First-principles data

According to MACE-MPA-0 (machine-learned potential), ZrHfPb2O6 in P4/mmm, no. 123 has a second-order elastic constant C44 of 65.86 GPa.

At the PBE level, ordered Mg0.5Zn0.5O in R-3m, no. 166 (R-3m order with 50% unlike pairs) shows a configurational energy relative to the ordered R-3m structure containing 25% unlike pairs of -2.699 meV atom⁻¹.

At the PBE level, Pb2LaBiO6 in P4/mmm shows a ρ of 8.117 g/cc, an average distance from each atom to its closest neighbor of 2.361 angstrom, a lattice parameter along the a axis of 4.460 angstrom, a c of 8.828 angstrom and a mean bond length between the La site and its 6 nearest neighbours of 2.267 angstrom.

At the PBE level, Pb2SrBaO6 in P4/mmm, no. 123 shows a ρ of 7.548 g/cc, an average distance from each atom to its closest neighbor of 2.332 angstrom, a lattice parameter along the a axis of 4.325 angstrom, a c of 8.648 angstrom and a mean bond length between the Pb site and its 6 nearest neighbours of 2.163 angstrom.

At the LDA level, ZrHf3S5Se3 in Pm, no. 6 (+3% uniaxial strain along [100]) (remark: doubtful: the gap is so narrow that the bands may be inverted) shows a CBM effective mass of 0.41 m_e.

At the HSE06@PBE level, GaIn2P3 in Imm2, no. 44 (+1.6% uniaxial strain along [010], other dimensions held) shows a calculated energy gap of 1.5 eV.

According to rVV10, GeBi2S2Te2 in R3m, no. 160 (at 1 GPa) has a lattice parameter along the a axis of 4.176 angstrom, a c of 39.33 angstrom, a ρ of 6.792 g/cc, an average distance from each atom to its closest neighbor of 2.883 angstrom, a min. Te–1NN distance of 3.114 angstrom and a largest Te–ligand distance in the first coordination shell of 3.157 angstrom.

At the rigid-ion Morse (force field) level, SnZrSr2O6 in I4/m, no. 87 (+1.5% biaxial strain in the (001) plane) shows an atomic volume of 14 Å³/atom.

At the PET-OMat-S (machine-learned potential) level, ordered Si0.5Ge0.5 in P3m1, no. 156 (+2.4% uniaxial strain along [11-20]) (remark: without LO-TO splitting) shows a highest-frequency Γ mode without LO–TO splitting of 462 cm⁻¹. As measured, Si0.5Ge0.5 (diamond-type random alloy, Fd-3m) has a highest zone-centre phonon of 490 cm⁻¹ (film, 300 K, Raman scattering).

At the EAM (force field) level, Mo3Ta in Cmmm, no. 65 shows an atomic volume of 16 Å³/atom.

According to PBE+D3(BJ), ordered MoS1.75Se0.25 in P3m1, no. 156 (at 4 GPa) has a direction-averaged hole mass mh (harmonic mean) of 0.764 m_e.

According to revTPSS, tetragonal Mo2N has a density of states within about 0.2 eV of the Fermi energy of 0.670 states/eV per atom.

At the PET-OMAD-S (machine-learned potential) level, Cd6Mg2S3Se5 in R3m shows a bulk elastic modulus of 71 GPa.

According to PET-OMAD-S (machine-learned potential), Al5GaN5P in P3m1, no. 156 has a bulk elastic modulus of 162 GPa.

According to PBEsol, RhMnSb6 in C2/m, no. 12 has an atomic volume of 25 Å³/atom.

According to LDA, Cr2SiO4 in Fddd, no. 70 (+3% uniaxial strain along [001], other dimensions held) has a calculated energy gap of 1.3 eV.